A two-dimensional (2D) nanosheet of Ge₄NH₄Cl was studied in PBEsol (remark: doubtful), where its VBM depth below vacuum equals 4.63 eV.

PtPdSe4 in P21/c was studied in rev-vdW-DF2, where its cell length a equals 5.787 angstrom, its b-axis length equals 5.924 angstrom, its c-axis lattice parameter equals 7.803 angstrom, its ρ_calc equals 7.666 g cm⁻³, its avg. NN distance rNN equals 2.448 angstrom and its β angle of the conventional unit cell equals 90.57 degrees.

Within PBE, ordered AlP₀.₆As₀.₄ in No. 160 is found to have a low-frequency dielectric constant of 10.8.

CeFeRuP₂ in No. 119 was studied in LDA, where its average volume per atom equals 14.6 Å^3/atom.

Within TASK, cubic lead(II) zirconate is found to have a theoretical smallest valence-to-conduction band gap at the same k-point of 3.840 eV.

cubic lead(II) titanate in No. 221 (relaxed from Pmmm) was studied in PBEsol (remark: doubtful), where its ρ_calc equals 8.345 g cm⁻³. Experimentally, PbTiO3 (P4mm) has a density of 7.9 g/cm³ (single crystal).

Mo₂S₂SeTe in No. 156 (under uniaxial strain of -1% in the [112̄0] direction) was studied in HSE06, where its theoretical bandgap equals 0.75 eV.

PIN in No. 38 (+1% (100) biaxial strain) was studied in SevenNet-0 (machine-learned potential), where its average volume per atom equals 15.5 Å^3/atom.

Within PW91, iron monosilicide in No. 191 is found to have a net magnetic moment μ of 0.56 μB per atom. In the lab, FeSi (phase not stated) shows a saturation moment per atom of 0.1 μB (5 K, disordered alloy, per Fe atom, magnetisation measurements).

Ca₃Ga₂O₅Cl₂ in No. 139 (under uniaxial strain of -2% in the [110] direction) was studied in PBE+D3(BJ), where its mean ε_trans equals 0.656 %.

Within PBE+U, Eu₂CoB₁₀ in No. 55 is found to have a cell length a of 5.668 angstrom, a b-axis length of 11.28 angstrom and a c-axis lattice parameter of 4.213 angstrom.

Within PET-OMAD-S (machine-learned potential), ordered Ge₀.₂Si₀.₈C in No. 156 is found to have a lowest zone-centre optic mode frequency (negative when imaginary) of 128.9 cm-1.

purple plague (gold dialuminide) was studied in MACE-MPA-0 (machine-learned potential), where its average volume per atom equals 18.5 Å^3/atom. In the lab, AuAl2 (Fm-3m) shows a volume of 18.00 Å³/atom (diffraction).

Within SevenNet-0 (machine-learned potential), Nb₂CN in No. 227 is found to have an E − E(Imma ordering) of -4.953 meV per atom.

AuCuSn₂ in No. 148 was studied in PET-MAD-S 1.6 (machine-learned potential), where its average volume per atom equals 20.9 Å^3/atom.

ZrWTe₈ in No. 89 (fixed TiWTe₈ cell) was studied in revPBE, where its theoretical bandgap equals 0.00 eV.